We ran LDA on rhombohedral antimony and found that its highest Γ-point phonon frequency of the simulation cell is 148.3 cm⁻¹.
We ran SevenNet-l3i5 (machine-learned potential) on LuYAl2O6 [Pmma] (Pmma order with 67% unlike pairs) and found that its highest Γ-point phonon frequency of the simulation cell is 735.8 cm⁻¹ and its configurational energy (Imm2 ordering taken as zero) is 1.747 meV atom⁻¹.
When WSeO6 [P4cc] is calculated with PET-OMAD-S (machine-learned potential), the highest Γ-point phonon frequency of the simulation cell is 1011 cm⁻¹.
When a two-dimensional structure of germanium monoxide (GeO) is calculated with r²SCAN, the highest Γ-point phonon frequency of the simulation cell is 597.2 cm⁻¹.
When Ta2VC3 [C2/m] (C2/m order) is calculated with PET-OMat-S (machine-learned potential), the highest Γ-point phonon frequency of the simulation cell is 733.7 cm⁻¹ and the configurational energy (Immm ordering taken as zero) is 1.549 meV atom⁻¹.
We ran PBE on Ge2N2O [Cmc2_1] and found that its highest Γ-point phonon frequency of the simulation cell is 856.2 cm⁻¹.
When NaAgPdH4 [P4_2/mmc] is calculated with SevenNet-l3i5 (machine-learned potential) (remark: doubtful: it relaxed to a cell whose proportions differ from the given one's by over 8%), the highest Γ-point phonon frequency of the simulation cell is 1756 cm⁻¹ and the configurational energy (I-4m2 ordering taken as zero) is 7.173 meV atom⁻¹.
We ran MACE-MPA-0 (machine-learned potential) on CoAg [Fdd2] and found that its highest Γ-point phonon frequency of the simulation cell is 217.3 cm⁻¹ and its configurational energy (P-6m2 ordering taken as zero) is -26.69 meV atom⁻¹.
When CoCl2 [C2/m] is calculated with rVV10, the highest Γ-point phonon frequency of the simulation cell is 254.5 cm⁻¹ and the maximum site-projected spin moment is 2.475 μB. As measured, CoCl2 (R-3m) has an ordered moment of 3 μB (for Co, neutron diffraction).
We ran PBE on manganese selenide (MnSe) [R-3m] (at 2 GPa) and found that its highest Γ-point phonon frequency of the simulation cell is 174.0 cm⁻¹ and its maximum site-projected spin moment is 4.121 μB.
We ran PBE on a two-dimensional structure of cadmium oxide (CdO) (+1.2% biaxial strain in its plane) and found that its highest Γ-point phonon frequency of the simulation cell is 429.4 cm⁻¹, its elastic strain energy is 4.614 meV atom⁻¹ and its avg. in-plane σ_2D (tension > 0) is 1.384 N/m.
When indium (In) [R-3m] is calculated with PBEsol (remark: doubtful: the k-mesh, or the interpolation on it, may be too coarse), the highest Γ-point phonon frequency of the simulation cell is 137.4 cm⁻¹.